Simulation summary

Task: estimate the mTASK result for TiRuIrAl in F-43m.
Answer: directionally averaged hole effective mass (harmonic mean) 0.179 m0

Q: What does GGA-PBEsol give for Pt3Sn in P63/mmc, hexagonal?
A: The average DOS within approximately ±0.2 eV of the Fermi level is 0.565 states/eV per atom.

Q: What does HSE give for Co4HfNbSi4 in Cmmm, orthorhombic (uniaxial strain ε = +1.6% along [100])?
A: The calculated energy gap is 0.00 eV.

Task: estimate the PET-MAD-S 1.6 (machine-learned potential) result for CsC2 in I4/mmm, tetragonal.
Answer: V/N 29.8 Å³ per atom

Task: estimate the vdW-DF2 result for BaCoPtP2 in I-4m2.
Answer: magnetic moment per atom 0.33 μ_B/atom

As measured, unstrained CoFe (phase not stated) has a band gap of 0 eV (metallic, no gap).
Task: estimate the HISS result for B2 CoFe in Pm-3m, cubic (+2.4% biaxial strain parallel to (110), zero out-of-plane strain).
Answer: calculated energy gap 0.00 eV

Task: estimate the DFT-LDA result for BeMgSe2 in I-42d, tetragonal.
Answer: conduction-band effective mass 0.38 m0

Task: estimate the r²SCAN result for VB2 in R-3m, rhombohedral (uniaxial strain ε = -0.8% along [0001]).
Answer: average DOS within approximately ±0.2 eV of the Fermi level 0.179 states/eV per atom, strain-induced change in total energy 0.994 meV atom⁻¹ and uniaxial stress σ (positive in tension) -4.934 GPa

Q: What does GGA-PBEsol give for SrCa2N2 in P-3m1?
A: The heat of formation is -0.78 eV/atom.

Experimentally, unstrained Bi2Se2Te (R-3m) has a volume of 29.43 Å³/atom (diffraction).
Q: What does HSE06+D3(BJ) give for tetradymite-type Bi2Se2Te (-1.5% isotropic strain within the (0001) plane)?
A: The V/N is 28.5 Å³ per atom.

Q: What does PBEsol+DMFT give for TiV3 in Cmcm?
A: The maximum long-time d-shell magnetic moment in the paramagnetic phase is 0.465 μ_B, the largest instantaneous d-electron local moment is 1.987 μ_B and the quasiparticle mass enhancement is 1.374.

Q: What does DFT-LDA give for tetragonal SiS2 in I-42d, tetragonal (+1.6% biaxial strain parallel to (001), zero out-of-plane strain)?
A: The strain-induced change in total energy is 2.020 meV atom⁻¹ and the half-trace of the in-plane stress tensor (compression negative) is 0.938 GPa.

Q: What does SevenNet-0+D3(BJ) (machine-learned potential) give for Cs3Rb2AuSb2 in R-3m, rhombohedral?
A: The Voigt–Reuss–Hill shear modulus is 3.84 GPa, the E_Hill is 10.51 GPa, the elastic tensor component C11 is 22.61 GPa, the elastic tensor component C12 is 11.12 GPa, the elastic tensor component C13 is 5.86 GPa and the elastic tensor component C33 is 27.58 GPa.

Task: estimate the HSE result for V2Au in C2/m, monoclinic (uniaxial strain ε = -0.8% along [001]).
Answer: calculated energy gap 0.00 eV

Q: What does r²SCAN give for KNaCdO2 in C2/m, monoclinic (remark: doubtful)?
A: The directionally averaged hole effective mass (harmonic mean) is 1.106 m0.

Q: What does rev-vdW-DF2 give for C54 RuAl2?
A: The V/N is 14.0 Å³ per atom.

Task: estimate the HSE result for Pt2Ni2CuRu3 in Fmmm, orthorhombic (-2% isotropic strain within the (001) plane).
Answer: V/N 12.7 Å³ per atom

When unstrained AlP (zincblende, F-43m) is measured, the smallest direct gap is 3.63 eV (4 K, optical).
Task: estimate the GW (G0W0@r2SCAN) result for AlP in P42/mnm, tetragonal (uniaxial strain ∥ [001]: +3%, transverse dimensions constant).
Answer: calculated minimum direct band gap 2.536 eV

Q: What does HSE give for Mg2CdO3 in P-3m1, trigonal (P = 4 GPa)?
A: The calculated energy gap is 3.78 eV.

Q: What does LMBJ give for MgIn2Se4 in P-42m, tetragonal?
A: The calculated minimum direct band gap is 2.125 eV.

Task: estimate the r²SCAN result for Au2As in Fm-3m, cubic.
Answer: V/N 20.2 Å³ per atom

Q: What does r2SCAN+D4 give for BaSrAlGa3O8 in P3?
A: The V/N is 14.2 Å³ per atom.

Task: estimate the r2SCAN+rVV10 result for CsRbAgSb in P21/m, monoclinic (remark: doubtful).
Answer: conduction-band effective mass 0.43 m0

Task: estimate the r2SCAN+D3(BJ)-ATM result for MoSi2-type Au2Al in I4/mmm (-0.8% uniaxial strain along [110]).
Answer: V/N 16.2 Å³ per atom